formula	symmetry	observed	functional	result
beta-TeO3	-	-	DFT-r2SCAN	calculated least direct gap 1.98 eV
Be6SiO8	Cmc21	-	DFT-HSE06	calculated least direct gap 8.65 eV
NaGaSb2	P-421m	-	r2SCAN+rVV10	calculated least direct gap 1.27 eV
Ni10Si3O16	R-3m	-	DFT-HSE06	calculated least direct gap 4.59 eV
W2P4TeSe3	Pm	-	DFT-HSE06	calculated least direct gap 1.06 eV
Ba2ScGaO5	Imma	-	DFT-r2SCAN	calculated least direct gap 3.40 eV
KHf2SbS6	C2/m	-	DFT-HSE06	calculated least direct gap 2.77 eV
Ge3P5	Cm	-	DFT-HSE06	calculated least direct gap 1.55 eV; density 3.00 g/cm³
AlSb	-	smallest direct gap = 2.2 eV (zincblende, 300 K), band gap = 1.6 eV (zincblende, 0 K), density = 4.22 g/cm³ (zincblende)	HSEsol	calculated least direct gap 2.36 eV; calculated band gap with spin-orbit coupling 1.45 eV; density 4.29 g/cm³; energy above competing phases -262 meV/atom
ScGa3O5	C2/m	-	DFT-HSE06	calculated least direct gap 3.96 eV; density 4.61 g/cm³; energy above competing phases 28 meV/atom
AlGe2Te	P-3m1	-	DFT-HSE06	calculated least direct gap 1.19 eV; calculated band gap with spin-orbit coupling 1.11 eV
SnBiAsS	R3m	-	DFT-HSE06	calculated least direct gap 0.34 eV
TeO2	Pbcn	TeO2 (alpha-TeO2 (paratellurite), P41212): smallest direct gap = 3.79 eV (powder, diffuse reflectance spectroscopy); TeO2 (tetragonal 422, P41212): density = 5990 kg/m³	DFT-HSE06	calculated least direct gap 3.75 eV; density 5.27 g/cm³; energy above competing phases 5 meV/atom
Ga5O3(BO3)3	R-3c	-	DFT-HSE06	calculated least direct gap 5.66 eV; calculated band gap with spin-orbit coupling 5.58 eV; density 5.13 g/cm³; energy above competing phases 100 meV/atom
Na2Zn4W4SiO16F6	C2/m	-	r2SCANh	calculated least direct gap 4.54 eV; calculated band gap with spin-orbit coupling 4.40 eV; density 6.32 g/cm³; energy above competing phases 36 meV/atom
PbAs2Te4	Pnma	-	DFT-HSE06	calculated least direct gap 0.55 eV
MgGa2GeN4	Pc	-	DFT-r2SCAN	calculated least direct gap 2.65 eV
Na2BaAgCd2P3	C2221	-	DFT-HSE06	calculated least direct gap 0.88 eV; calculated band gap with spin-orbit coupling 0.88 eV
Ge2Si	P42/ncm	-	DFT-HSE06	calculated least direct gap 2.05 eV
PF3	P213	-	DFT-HSE06	calculated least direct gap 7.57 eV
CeBiNTe2	P4/nmm	-	DFT-HSE06	calculated least direct gap 0.96 eV
CdGeTe2	R3m	-	DFT-HSE06	calculated least direct gap 0.45 eV; calculated band gap with spin-orbit coupling 0.00 eV
Al2CS	I-42d	-	DFT-HSE06	calculated least direct gap 2.52 eV; density 2.68 g/cm³; energy above competing phases -19 meV/atom
In2GaSiS3	P-3m1	-	HSE06+D3	calculated least direct gap 1.59 eV; calculated band gap with spin-orbit coupling 1.59 eV; density 4.33 g/cm³; energy above competing phases 37 meV/atom